DFT results

According to GGA-PBE, ZrTiSe$_4$ (space group P$\bar{4}$m2, tetragonal) has a theoretical density of 5.496 g/cm^3, an average nearest-neighbor distance of 2.639 Å, a lattice parameter a of 4.559 Å, a c-axis lattice parameter of 6.615 Å and a mean distance d$_{avg}$ of the 2 nearest atoms from the Se site of 2.639 Å.

According to PW91, MgZn3O4 (space group Cm) (+2% uniaxial strain along [001]) has a theoretical smallest direct gap of 1.388 eV. Experimentally, Mg0.25Zn0.75O (alloy, wurtzite, P63mc) has a band gap of 3.8 eV (film, 300 K, optical absorption).

At the GGA-PBEsol level, CsLuHf$_2$O$_6$ (space group Amm2, orthorhombic) (external pressure of 1.5 GPa) shows a volume per atom of 13.9 Å^3/atom.

According to PET-OMAD-S (machine-learned potential), W$_2$Si$_3$C$_5$ (space group R3m, rhombohedral) has a shear modulus (VRH average) of 96.15 GPa, a Young's modulus (Voigt–Reuss–Hill average) of 253.1 GPa, a C$_{11}$ of 370.2 GPa, a C$_{12}$ of 139.9 GPa, a C$_{13}$ of 142.5 GPa and a C$_{33}$ of 492.6 GPa.

At the GGA-PBE level, CdAs (space group P6$_3$/mmc, hexagonal) shows a theoretical density of 6.673 g/cm^3, an average nearest-neighbor distance of 2.867 Å, a lattice parameter a of 4.221 Å, a c-axis lattice parameter of 6.042 Å and a minimum Cd–neighbor distance d$_{min}$ of 2.867 Å. In the lab, CdAs (orthorhombic, Pbca) shows a density of 6.63 g/cm³.

According to PET-MAD-S 1.6 (machine-learned potential), Nb2Ta3 (space group I4/mmm) has a volume per atom of 18.2 Å^3/atom.

At the LDA level, In$_2$AlP$_3$ (space group P3m1, trigonal) shows a bulk modulus of 76 GPa.

At the optB86b-vdW+U level, HgGaO$_2$ (space group P4mm, tetragonal) shows a density of states within about 0.2 eV of the Fermi energy of 0.372 states/eV per atom and a ⟨v$_F$⟩ of 4.183 10⁵ m/s.

According to GGA-PBEsol, MnFePtCo (space group P4mm, tetragonal) (uniaxial strain ∥ [001]: -4.5%, transverse dimensions constant) has an average nearest-neighbor distance of 2.451 Å, a minimum first-shell distance around Pt of 2.599 Å and a longest Pt–neighbour distance in the first coordination sphere of 3.046 Å.

At the PBE+U level, NaCo2BiO6 (space group P4mm) shows a lattice parameter a of 5.186 Å and a c-axis lattice parameter of 4.745 Å.

According to GFN1-xTB (tight binding), NbSSe (space group P$\bar{6}$m2, hexagonal) has a volume per atom of 16.6 Å^3/atom.

According to SevenNet-l3i5 (machine-learned potential), HfSnSi2O8 (space group I-4m2) (+2% biaxial strain in the (110) plane) has a volume per atom of 11.2 Å^3/atom.

At the GGA-PBEsol level, Ag3VO4 (space group I-42m) shows a volume per atom of 14.7 Å^3/atom. As measured, Ag3VO4 (C2/c) has a volume of 14.58 Å³/atom (100 K, diffraction).

At the PET-OMat-S (machine-learned potential) level, TaZrC (space group P3m1, trigonal) shows a shear modulus (VRH average) of 72.37 GPa, a Young's modulus (Voigt–Reuss–Hill average) of 189.6 GPa, a C$_{11}$ of 327.6 GPa, a C$_{12}$ of 82.11 GPa, a C$_{13}$ of 87.53 GPa and a C$_{33}$ of 329.2 GPa.

According to r²SCAN, Mg$_2$ScPO$_2$ (space group I4/mmm, tetragonal) has a volume per atom of 13.6 Å^3/atom.

At the LDA level, magnesium monosulfide (MgS) (space group P6$_3$mc, hexagonal) shows a formation energy of -1.52 eV/atom. When MgS (Fm-3m) is measured, the formation enthalpy is -82 kcal/mol.

According to PBE+D3(BJ), Al$_2$NP (space group P3m1, trigonal) (remark: without LO-TO splitting) has a top zone-centre optical mode of 727 cm⁻¹.

According to PBE+D3(BJ), Mo$_3$SnS$_8$ (space group P$\bar{6}$m2, hexagonal) has a C$_{44}$ of 11.37 GPa.

At the MACE-MPA-0 (machine-learned potential) level, Ti8Si5Ge3 (space group C2/m) (remark: doubtful) shows a bulk modulus of 114 GPa.

According to GLLB-SC, 2H-tungsten(IV) telluride (space group P6$_3$/mmc, hexagonal) has an electron band mass of 0.43 m0.

According to GGA-PBE, In$_2$Ga$_3$AlN$_6$ (space group Cm, monoclinic) has a formation energy of -0.40 eV/atom.

According to PET-OMat-S (machine-learned potential), InAlPAs (space group R3m, rhombohedral) has a formation energy of -0.34 eV/atom.

According to GGA-PBEsol, Pb$_2$LaNbO$_6$ (space group Pmm2, orthorhombic) (-1% strain applied along the [001] axis) has an energy difference ΔE with respect to the unstrained lattice of 0.283 meV/atom and a tension-positive uniaxial stress of -0.316 GPa.

At the GGA-PBE level, ScGa$_3$O$_6$ (space group Cm, monoclinic) (remark: doubtful: it includes the strain energy of another functional's geometry) shows a formation energy of -2.14 eV/atom.

According to LDA, WMoSi$_4$ (space group Cmmm, orthorhombic) has a density of states within about 0.2 eV of the Fermi energy of 0.082 states/eV per atom.

According to r²SCAN+D3(BJ), TaMo2ReS8 (space group P2/m) has a theoretical E$_{gap}$ of 0.00 eV.

At the GGA-PBEsol level, cadmium difluoride (CdF$_2$) (space group P4$_2$/mnm, tetragonal) ((001) biaxial strain, ε = -2.4%) (remark: doubtful) shows a harmonic mean of the directional hole effective masses of 2.803 m0.

According to GGA-PBE, IrNi3Si4 (space group Pm) (-2% biaxial strain in the (100) plane) (remark: doubtful) has an energy difference ΔE with respect to the unstrained lattice of 7.850 meV/atom.

At the GGA-PBEsol level, Ge$_2$ZrNbO$_6$ (space group Pmm2, orthorhombic) shows a volume per atom of 13.4 Å^3/atom.

According to r²SCAN+rVV10, Mo$_2$SSe$_3$ (space group P$\bar{3}$m1, trigonal) (P$\bar{3}$m1 chemical order, 5% hetero-pairs) has a formation energy of -0.83 eV/atom.

At the GGA-PBE level, NdNiAuSi$_3$ (space group P$\bar{6}$m2, hexagonal) shows a formation energy of -0.38 eV/atom.

According to SevenNet-l3i5 (machine-learned potential), CaSnZr$_2$O$_6$ (space group P4/mmm, tetragonal) has a formation energy of -2.66 eV/atom.